Calculated properties

Calculations on Ga6AlN7 (Cm) with HSE yield a calculated largest eigenvalue gap in the neighborhood of the Fermi level of 3.306 eV and a calculated gap between the highest occupied and lowest unoccupied levels of 3.306 eV.
Calculations on V_N⁰ in K2NiPbN6O12 (Fm-3) (simulation box of 44 atoms) with HSE yield a calculated largest eigenvalue gap in the neighborhood of the Fermi level of 2.812 eV, a calculated gap between the highest occupied and lowest unoccupied levels of 2.812 eV, a net spin magnetic moment per cell of 5 μB and a largest single-site spin moment (m_max) of 1.643 μB.
With r²SCAN, we obtain for Pb6Se5Te (Pmmm) a calculated largest eigenvalue gap in the neighborhood of the Fermi level of 0.522 eV and a calculated gap between the highest occupied and lowest unoccupied levels of 0.522 eV.
Calculations on P_S (site 1 of 3) in ordered GeSb2S1.5Te2.5 (Cm) (1 in every 9 substituted) with HSE yield a calculated largest eigenvalue gap in the neighborhood of the Fermi level of 0.242 eV and a calculated gap between the highest occupied and lowest unoccupied levels of 0.000 eV.
With M05, we obtain for Cs2SrMgBi2 (P-4m2) a calculated largest eigenvalue gap in the neighborhood of the Fermi level of 1.596 eV and a calculated gap between the highest occupied and lowest unoccupied levels of 1.596 eV.
With DD-r2SCANH, we obtain for Ca_Mg (site 2 of 2) in Mg2ZnWO6 (R3) (1 in every 8 substituted) a calculated largest eigenvalue gap in the neighborhood of the Fermi level of 5.476 eV and a calculated gap between the highest occupied and lowest unoccupied levels of 5.476 eV.
Calculations on Se_N in MgCN2 (R-3m) (1 in every 32 substituted) with vdW-DF2 yield a calculated largest eigenvalue gap in the neighborhood of the Fermi level of 3.054 eV and a calculated gap between the highest occupied and lowest unoccupied levels of 0.000 eV.
With r²SCAN, we obtain for Ni_Li in ferroelectric LiNbO3 (R3c) (1 in every 8 substituted) a calculated largest eigenvalue gap in the neighborhood of the Fermi level of 2.329 eV and a calculated gap between the highest occupied and lowest unoccupied levels of 0.000 eV. As measured, undoped LiNbO3 (trigonal, R3c) has a band gap of 4.0 eV.
With HSE, we obtain for Cl substituting for F (2-fold site) in RbKAlF5 (Pmmm) (1 in 20) a calculated largest eigenvalue gap in the neighborhood of the Fermi level of 7.197 eV and a calculated gap between the highest occupied and lowest unoccupied levels of 7.197 eV.
Calculations on rhombohedral Sb2Te3 with r²SCAN yield a calculated largest eigenvalue gap in the neighborhood of the Fermi level of 0.296 eV and a calculated gap between the highest occupied and lowest unoccupied levels of 0.296 eV. As measured, it has a band gap of 0.2 eV (layered quintuple-layer structure, scanning tunneling spectroscopy).
With HSE, we obtain for Mn_Mg in calcium titanate-type MgAl2O4 (1 in every 6 substituted) a calculated largest eigenvalue gap in the neighborhood of the Fermi level of 5.223 eV, a calculated gap between the highest occupied and lowest unoccupied levels of 5.223 eV, a net spin magnetic moment per cell of 5 μB and a largest single-site spin moment (m_max) of 4.350 μB.
With HSE, we obtain for H_i⁰ in MgFePO5 (P1) (simulation box of 32 atoms) a calculated largest eigenvalue gap in the neighborhood of the Fermi level of 1.128 eV, a calculated gap between the highest occupied and lowest unoccupied levels of 0.499 eV, a net spin magnetic moment per cell of 1 μB and a largest single-site spin moment (m_max) of 4.195 μB.